(1 0 1) Ba₂ZnN₂ surface (#139); HSE06, with the vacuum from r2SCAN+rVV10; ionisation energy by HSE06: 1.93 eV; electron affinity by HSE06: 0.69 eV
Ba₄RhPdAg₂ (#6); r2SCAN; calculated band gap: 0.00 eV
Na₇Lu₈AuS₁₆ (#5); r2SCAN; volume: 22.0 Å³/atom
LaRu₂Ge₂ (#139); r2SCAN; formation energy: -0.74 eV/atom
Ag2MgBr4 (Fd-3m); r2SCAN+rVV10; formation energy: -0.92 eV/atom
Sn center in Al₂₈Ga₂₀N₄₈ at +1% lattice strain; HSE (32% exact exchange) with Kumagai-Oba charge correction; (+/−) depth: 0.304 eV; correlation energy U: -0.215 eV
Si: the Si(001) surface with 3 Ge and 2 H added, and 1 Si removed, structure fd6be2; r2SCAN; energy from the start: 0.03 eV
Y₂GeI₂ (#166); r2SCAN; electronic permittivity by r2SCAN: 10.78
(1 1 2) Hf₂ZrBe₄H surface (#44); r2SCAN; surface energy: 2.13 J/m2
Tl displaced from its lattice site in GaSb at +0.3% strain; PBEsol; energy of the Frenkel pair: 2.97 eV
TlCuRh₂Se₄ (#160); HSE06; calculated least direct gap: 1.16 eV
lithium manganese(III) oxide (LiMnO₂) (#59), neutral oxygen monovacancy (V(O)), O-rich regime; r2SCAN+U; formation energy: 4.10 eV
⅔ H + ⅓ OH on diamond (111); our DFT code (r2SCAN); ionisation potential: 3.95 eV; electron affinity: -0.428 eV
HfNF (#69); r2SCAN+rVV10; formation energy: -2.88 eV/atom
(1 0 3) La₂Tl surface (#139); PBE; work function: 3.04 eV
CuScO₂ grown in a hydrogen ambient (10^−1.5 bar, 550 °C, anion share 0.53, Cu share 1) with Mg at a doping level of 10^18 cm⁻³ and given a post-growth anneal at 550 °C; VASP (PBEsol) (remark: hydrogen from H2 or its compound with the anion, whichever gives it the lower chemical potential); acceptor level: 0.256 eV
titanium monoboride (TiB) (#63), non-spin-polarized; r2SCAN+rVV10; volume: 10.5 Å³/atom; vs experiment: TiB (Pnma): volume 10.67 Å³/atom (diffraction)
potassium trichloride (KCl₃) (#58); DD-r2SCANH; calculated band gap: 5.53 eV
F|Ge2|F at +3% strain with 5×10¹² electrons per cm²; VASP (PBE, rigid bands); Stark shift of the gap: -12 meV
NaTaTe2 (P63/mmc); r2SCAN+rVV10; energy of the cheapest swap of two unlike atoms: 4.73 eV
(0 1 1) ScGa₂ surface (#74); PBE; work function: 4.37 eV
SrSi₄O₉ (#188); r2SCAN; density: 3.43 g/cm³; energy above competing phases: 32 meV/atom; cohesive energy: 6.37 eV/atom
InAs:Zn (47% GaAs, [Zn] = 10^19.3 cm⁻³, growth temperature 500 °C, anion share 0.2); our DFT code (r2SCAN); log10 of the holes per cm³: 19.30; log10 of the compensating charge per cm³: 13.9; supersaturation: -0.0799 eV
Mg MOF-74 with Mg on 1 of six sites and H on its rings; our DFT code (PBE-D4); binding of PH3: 60.3 kJ/mol; density: 0.897 g/cm³; largest sphere that fits: 11.8 Å; largest sphere that passes: 11 Å
lithium indium selenide (LiInSe₂) (#166); a search for surface states (r2SCAN+rVV10); calculated gap at the face: 1.25 eV
(11-20) K₂W₃P₃ surface (#187); PBE; work function: 3.27 eV
silver aluminium sulfide (AgAlS₂) (#156); r2SCAN+rVV10; calculated least direct gap: 2.40 eV; vs experiment: AgAlS2 (chalcopyrite, I-42d): band gap 3.13 eV
K2MgF4 (I4/mmm); HSE06; calculated band gap: 8.83 eV
cadmium aluminum selenide (CdAl₂Se₄) (#121); r2SCAN+rVV10; volume: 25.3 Å³/atom; vs experiment: CdAl2Se4 (I-4): volume 25.20 Å³/atom (diffraction)
Li2OsO5 (R32); r2SCAN+rVV10; formation energy: -1.45 eV/atom
Te2I (P21/m); r2SCAN+rVV10; formation energy: 0.00 eV/atom
(Ga, Sn)-codoped Ge (N_Ga = 10^19.9 cm⁻³, N_Sn = 10^20.7 cm⁻³, T_growth = 900 °C); our DFT code (r2SCAN) (remark: in holes, at the solubility limit); log10 of the doping limit per cm³: 20.95